{"compound": "Co3NiGe4", "space_group": "R3", "system": "+1.6% biaxial strain in the (0001) plane", "method": "r²SCAN", "remark": "doubtful: the k-mesh, or the interpolation on it, may be too coarse", "density of states within about 0.2 eV of the Fermi level [states/eV per atom]": 0.421}
{"compound": "CaPb3", "space_group": "Pm-3m", "system": "on the lattice of LaPb3", "method": "SCAN", "calculated band gap [eV]": 0.00, "expt.": "unstrained CaPb3 (L1_2, Pm-3m): band gap = 0 eV (a metal, no gap)"}
{"compound": "BaAgFeAs2", "space_group": "F222", "method": "r²SCAN", "density of states within about 0.4 eV of the Fermi level [states/eV per atom]": 0.276, "largest spin moment on one atom [μB]": 3.244}
{"compound": "Ca2Ir2O5", "space_group": "Pbam", "method": "GGA-PBEsol", "bulk modulus [GPa]": 180}
{"compound": "HfSnS4", "space_group": "P-3m1", "system": "+1.6% uniaxial strain along [11-20], other dimensions held", "method": "r²SCAN", "mean electron effective mass [m_e]": 0.48}
{"compound": "ordered Sc0.6Al0.4N", "space_group": "I4/mmm", "system": "+1.12% shear strain between [110] and [001]", "method": "GGA-PBEsol", "energy relative to the unstrained cell [meV/atom]": 0.758, "shear stress [GPa]": 2.122}
{"compound": "lead(II) oxide", "space_group": "P42/mmc", "method": "GGA-PBE", "formation energy [eV/atom]": -0.76, "expt.": "PbO (litharge, P4/nmm): formation enthalpy = -1.126 eV/atom (298 K)"}
{"compound": "MgCdSnGeO6", "space_group": "R3", "system": "+2% uniaxial strain along [1-100]", "method": "PET-MAD-S 1.6 (machine-learned potential)", "volume [Å³/atom]": 11.0}
{"compound": "In4AlGa3N7P", "space_group": "Pm", "system": "+1.5% biaxial strain in the (001) plane", "method": "PET-MAD-S 1.6 (machine-learned potential)", "volume [Å³/atom]": 14.4}
{"compound": "bismuth antimonate", "space_group": "Cmmm", "method": "PET-OMat-S (machine-learned potential)", "lowest optical phonon at the zone centre (negative if imaginary) [cm⁻¹]": 90.13}
{"compound": "GaIn2BP4", "space_group": "Pm", "system": "+1.5% shear strain between [010] and [001]", "method": "GGA-PBE", "remark": "doubtful: the gap is so narrow that the bands may be inverted", "mean electron effective mass [m_e]": 0.14}
{"compound": "YCd2", "space_group": "P6/mmm", "system": "+4.5% biaxial strain in the (11-20) plane", "method": "GGA-PBE", "strain normal to the (11-20) plane [%]": -2.596}
{"compound": "anti-Ruddlesden–Popper Ca4As2O", "method": "GGA-PBE", "lowest optical phonon at the zone centre (negative if imaginary) [cm⁻¹]": 93.60, "mean electronic relative permittivity": 8.264, "long-wavelength refractive index (mean over directions)": 2.875}
{"compound": "ordered Hf0.75Ti0.25C", "space_group": "Pmmm", "system": "-1% biaxial strain in the (001) plane", "method": "PET-OMAD-S (machine-learned potential)", "volume [Å³/atom]": 11.6}
{"compound": "TiMoAl4", "space_group": "Amm2", "method": "r²SCAN", "formation energy [eV/atom]": -0.34}
{"compound": "ordered Cd0.5Zn0.5O", "space_group": "R3m", "method": "HSE", "calculated band gap [eV]": 1.36}
{"compound": "HfSnGe4Si2O16", "space_group": "Cm", "system": "-2% biaxial strain in the (100) plane", "method": "GGA-PBEsol", "energy relative to the unstrained cell [meV/atom]": 13.09, "mean in-plane stress, positive in tension [GPa]": -10.38}
{"compound": "ordered WS1.75Te0.25", "space_group": "Cm", "system": "-0.8% uniaxial strain along [100]", "method": "GFN1-xTB (tight binding)", "volume [Å³/atom]": 17.3}
{"compound": "BaSc2ZrO6", "space_group": "P21/c", "method": "GGA-PBEsol", "calculated smallest direct gap [eV]": 3.219}
{"compound": "YAlO3", "space_group": "Cm", "method": "rSCAN", "remark": "doubtful: it includes the strain energy of another functional's geometry", "formation energy [eV/atom]": -3.40, "expt.": "YAlO3 (perovskite, Pnma): formation enthalpy = -1813.4 kJ/mol, or -3.7589 eV/atom (298 K)"}
{"compound": "rock-salt GaN", "space_group": "Fm-3m", "method": "DFT-LDA", "calculated band gap [eV]": 0.60, "expt.": "GaN (hexagonal, P63mc): band gap = 3.4 eV"}
{"compound": "GaPO4", "space_group": "I-4", "method": "GGA-PBEsol", "shear modulus (Hill average) [GPa]": 18.49, "Young's modulus (Hill average) [GPa]": 44.00, "elastic constant C11 [GPa]": 55.70, "elastic constant C12 [GPa]": -10.81, "elastic constant C13 [GPa]": 20.21}
{"compound": "TaWC2", "space_group": "P3m1", "method": "GGA-PBE", "volume [Å³/atom]": 13.5}
{"compound": "Mo3Nb3Al2C4", "space_group": "P-3m1", "system": "-1% uniaxial strain along [11-20]", "method": "PET-MAD-S 1.6 (machine-learned potential)", "volume [Å³/atom]": 12.9}
{"compound": "ordered Mg0.5Hg0.5O", "space_group": "P3m1", "method": "GGA-PBEsol", "formation energy [eV/atom]": -1.42}
{"compound": "SnTi2O6", "space_group": "C2", "system": "+1% biaxial strain in the (001) plane", "method": "PET-MAD-S 1.6 (machine-learned potential)", "volume [Å³/atom]": 19.0}
{"compound": "BaMnWSnO6", "space_group": "F-43m", "method": "PBE+U", "net magnetic moment [μB/atom]": 0.50}
{"compound": "cuprite cuprous oxide", "system": "at 3 GPa", "method": "rigid-ion Morse (force field)", "volume [Å³/atom]": 12.7, "expt.": "Cu2O (Pn-3m) at ambient pressure: volume = 12.96 Å³/atom (diffraction)"}
{"compound": "LaScO3", "space_group": "R-3c", "system": "on the lattice of LaLuO3", "method": "DFT-LDA", "calculated band gap [eV]": 3.73, "expt.": "unstrained LaScO3 (Pnma): band gap = 6.0 eV (onset of optical conductivity)"}
{"compound": "Mg2WGeO6", "space_group": "R3", "method": "r²SCAN", "hole mass (harmonic mean over directions) [m_e]": 1.664}
{"compound": "InGa3Te4", "space_group": "P3m1", "method": "PET-OMat-S+D3(BJ) (machine-learned potential)", "shear modulus (Hill average) [GPa]": 16.72, "Young's modulus (Hill average) [GPa]": 41.73, "elastic constant C11 [GPa]": 65.23, "elastic constant C12 [GPa]": 21.46, "elastic constant C13 [GPa]": 12.01, "elastic constant C33 [GPa]": 38.49}
{"compound": "SnHfO4", "space_group": "Cmmm", "method": "GW (G0W0@PBE)", "calculated smallest direct gap [eV]": 3.953}